Simulation summary

C13H6Cl2N3O2 in P2_1/c, no. 14, -3% biaxial strain in the (001) plane by HSE06+D3 => volume 11.7 Å³ per atom; vs lab value: unstrained C13H6Cl2N3O2 (P21/c): volume = 12.42 Å³/atom (293 K, diffraction)
In4Pd2Sc3 in P-6, no. 174 by r2SCAN => volume 20.4 Å³ per atom
CaClCs2I3 in Immm, no. 71 by r2SCAN => formation energy -2.12 eV per atom
Ca4ClS2Sb in I4/mmm, no. 139, on the lattice of Ca4AsS2Cl by PET-OMAD-S (machine-learned potential) => shear modulus (Hill average) 33.38 GPa, Young's modulus (Hill average) 85.19 GPa, elastic constant C11 154.7 GPa, elastic constant C12 24.65 GPa, elastic constant C13 22.85 GPa, elastic constant C33 123.9 GPa
Nb2MoReSe8 in P3m1, -1% biaxial strain in the (0001) plane by GFN1-xTB (tight binding) (remark: doubtful: it relaxed to a cell whose proportions differ from the given one's by over 8%) => calculated band gap 0.00 eV
ZnHgSi2P4 in I-4 by PBEsol => formation energy -0.21 eV per atom
GaGeSbSe in P3m1, no. 156 by r2SCAN+D3(BJ) => volume 27.3 Å³ per atom
MnPtRhTa in I-4m2, no. 119 by r2SCAN => density of states within about 0.4 eV of the Fermi level 0.577 states/eV per atom, shear modulus (Hill average) 87.23 GPa, Young's modulus (Hill average) 230.3 GPa, highest zone-centre vibration of the computed cell 225.3 cm⁻¹, largest spin moment on one atom 3.924 μB, Poisson's ratio (Hill average) 0.320
Al2B4N3As3 in Amm2, on the lattice of Ga2B4N3As3 by LDA => electron effective mass 0.43 electron masses
C8H8BrNO2 in P2_1, no. 4, at 1 GPa by r2SCAN+D3(BJ) => volume 9.6 Å³ per atom; vs lab value: C8H8BrNO2 (P21) at ambient pressure: volume = 10.97 Å³/atom (296 K, diffraction)
Bi2Mn6Ni in P-62m, no. 189, -2% biaxial strain in the (10-10) plane by HSE06 => magnetic moment 0.05 μB per atom
C16H22O8 in P-1, no. 2 by GW (G0W0 from r2SCAN) => calculated band gap 5.48 eV
Co3Fe2NiPt2 in Amm2, no. 38 by MS-B86bl => density of states within about 0.2 eV of the Fermi level 0.683 states/eV per atom, spin polarisation near the Fermi level -57.39 %, largest spin moment on one atom 2.835 μB
Ti3MoCu2 in P-3m1 by PET-OMat-S (machine-learned potential) (remark: without LO-TO splitting) => highest zone-center phonon 237 cm⁻¹
γ-selenium dioxide, -1% biaxial strain in the (001) plane by rev-vdW-DF2 => electron effective mass 1.00 electron masses
AlNiPtRu in F-43m, no. 216 by r2SCAN+SOC => density of states within about 0.2 eV of the Fermi level 1.389 states/eV per atom
Al2SSe2 in P-3m1, no. 164 by HSE03 => calculated band gap 1.03 eV
Al2Fe3Ti in P4/mmm, no. 123 by EAM (force field) => elastic constant C44 65.11 GPa, Poisson's ratio (Hill average) 0.320, longitudinal speed of sound in a polycrystal 4.976 km/s, transverse speed of sound in a polycrystal 2.562 km/s, elastic Debye temperature 356.6 K
SnSe2 (tin diselenide) in R-3m, no. 166 by RPA@r2SCAN => formation energy -0.43 eV per atom; vs lab value: SnSe2 (P-3m1): formation enthalpy = -124.7 kJ/mol (298 K)
Mg2PN3 in Cmc21 by HSE06 => volume 10.7 Å³ per atom; vs lab value: volume = 10.87 Å³/atom (diffraction)
AuCaMg3 in I4mm, no. 107 by PBEsol => calculated band gap 0.00 eV
GeSn in Pmma, no. 51 by PBEsol => transverse speed of sound in a polycrystal 2.236 km/s, elastic Debye temperature 242.5 K
MoO6Sc2 in I-42m, no. 121 by PET-OMat-S (machine-learned potential) => bulk modulus 142 GPa
N2PbSiTi4 in P2/m, no. 10 by TM => formation energy -1.06 eV per atom
CP2Si in Pmn2_1, no. 31 by HSE06 => calculated band gap 0.40 eV
Pt2B in Pnnm, at 4 GPa by r2SCAN => volume 12.9 Å³ per atom
beta-NOTa in P2_1/c, no. 14, at 15 GPa by DD-PBE0 => calculated band gap 2.90 eV; vs lab value: NOTa (P21/c) at ambient pressure: band gap = 2.4 eV (powder, diffuse reflectance)
Cd2SeTe in P3m1 by HSE06 => calculated smallest direct gap 1.040 eV
HfInSn in Cmcm, no. 63 by vdW-DF2 => density of states within about 0.2 eV of the Fermi level 0.493 states/eV per atom
Al2CoCu6Ru3 in Cm, no. 8, +4.5% uniaxial strain along [010] by PBEsol => volume 12.3 Å³ per atom
PbSiOSe2 in P212121 by PBEsol => elastic Debye temperature 185.7 K
Hg6PbS8Zn in Pm, no. 6 by PET-OMAD-S (machine-learned potential) => lowest optical phonon at the zone centre (negative if imaginary) 16.67 cm⁻¹